Calculated properties

Calculations on W2CrO9 [P4/mmm] with DFT (PBEsol) yield a formation energy from the elements of -1.86 eV atom⁻¹. Calculations on 2H-WS₂ [P6₃/mmc, No. 194] with LDA (VWN) yield a directional harmonic mean hole mass ⟨1/mh*⟩⁻¹ of 0.675 m₀. When WS2 (single-layer 2H, P63/mmc) is measured, the hole mass is 0.45 m_e (monolayer, doped, 85 K, ARPES). With vdW-DF, we obtain for Mg6CdZnO8 [C2/m] (+2.25% uniaxial strain along [100], other dimensions held) a conduction-band effective mass of 0.32 m₀. Calculations on C40 WSi₂ with DFT (PBE) yield a relative energy E_rel vs. the MoSi₂-type polymorph of 67.35 meV atom⁻¹. With DFT (PBE), we obtain for a nanosheet of PbO a ⟨dNN⟩ of 2.349 Å, a thickness d from the bottommost to the topmost atom of 2.387 Å, a lattice parameter along the a axis of 4.045 Å and a mean Pb-site bond distance (CN = 4) of 2.349 Å. Calculations on LiAu₂ [P3̄m1, No. 164] with DFT (PBEsol) yield a formation energy from the elements of -0.32 eV atom⁻¹. With DFT (PBEsol), we obtain for CaCeCo₂O₆ [R32, No. 155] (at 2 gigapascals) a lattice parameter along the a axis of 5.318 Å, a cell length c of 12.31 Å, a density ρ of 6.511 g/cm³, a ⟨dNN⟩ of 1.962 Å and a mean Co-site bond distance (CN = 6) of 1.895 Å. Calculations on B2 TiRu (uniaxial strain ∥ [110]: +2.4%) with PET-OMat-S (machine-learned potential) yield a minimum optical phonon frequency ω_min at the Γ point (imaginary modes negative) of 198.6 cm^-1. With DFT (PBEsol), we obtain for HfZrO₄ [Pc, No. 7] (remark: doubtful) a conduction-band effective mass of 1.89 m₀. With DFT (PBE), we obtain for galena (PbS) [Fm-3m] (+0.75% biaxial strain in the (001) plane) (remark: doubtful; without LO-TO splitting) a highest-frequency Γ mode without LO–TO splitting of 51 cm^-1. Experimentally, unstrained PbS (Fm-3m) has a highest zone-centre phonon of 65.04 cm⁻¹ (300 K, zone-centre TO phonon). Calculations on alpha-quartz SiO₂ [P3₂21, No. 154] with LAK (remark: doubtful) yield a directional harmonic mean hole mass ⟨1/mh*⟩⁻¹ of 3.249 m₀. Calculations on V5B2Si [I4/mcm] (+2.4% uniaxial strain along [100]) with r2SCAN+rVV10 yield a density of states N(E) averaged over approximately EF ± 0.4 eV of 0.443 states/eV per atom. Calculations on CsPbBr3 [Amm2] with DFT (PBE) yield a directional harmonic mean hole mass ⟨1/mh*⟩⁻¹ of 0.216 m₀. Experimentally, CsPbBr3 (Pnma) has a hole mass of 0.24 m_e (single crystal, angle-resolved photoelectron spectroscopy). Calculations on LaBiAl₂O₆ [P4/mmm, No. 123] with HSE06@PBE yield a calculated VBM–CBM gap of 4.59 eV. Calculations on HfOs [Pm3̄m, No. 221] (biaxial ε∥ = -1%, (111) plane) with MACE-MPA-0 (machine-learned potential) yield a strain energy Es of 4.626 meV atom⁻¹ and a half-trace of the in-plane stress tensor (compression negative) of -4.344 GPa. Calculations on Sb₃InO₄Te₂ [Amm2, No. 38] (at 8 gigapascals) with MACE-MPA-0 (machine-learned potential) yield a mean atomic volume of 16.9 Å^3/atom.